crystal & space group & case & theory & remark & average volume per atom [Å3/atom] & measured \\
\hline
CdP2 & Pna21 & - & PET-OMat-S+D3(BJ) (machine-learned potential) & - & 23 & volume = 23.07 Å³/atom (diffraction) \\
In2SSe2 & I41md & - & r2SCAN+rVV10 & - & 33 & - \\
SrCdSn & P63mc & - & MACE-MPA-0 (machine-learned potential) & - & 29 & - \\
AgCaCuSi2 & I-4m2 & under 4.5 GPa & AM05 & - & 16 & - \\
Ba2PbZn & Fm-3m & - & PBEsol+SOC & - & 35 & - \\
B19 TiPt & Pmma & - & vdW-DF3-opt1 & - & 15 & TiPt (Pm-3m): volume = 16.26 Å³/atom (diffraction) \\
Ta2B & R3m & - & MACE-MPA-0 (machine-learned potential) & doubtful: it relaxed to a cell whose proportions differ from the given one's by over 8% & 14 & Ta2B (I4/mcm): volume = 13.56 Å³/atom (diffraction) \\
TiZn2 & P-3m1 & - & WC & - & 14 & TiZn2 (P63/mmc): volume = 15.19 Å³/atom (diffraction) \\
AuSbSn2 & R-3m & (0001)-plane biaxial strain: +1% & HSE06 & - & 26 & - \\
Cs3Cu2P2Rb & Pm & - & r2SCAN & - & 32 & - \\
AsRu2SiSr & I4mm & - & PBEsol & doubtful: it relaxed to a cell whose proportions differ from the given one's by over 8% & 18 & - \\
C2Cl4S2 & P21/c & - & rVV10 & - & 21 & - \\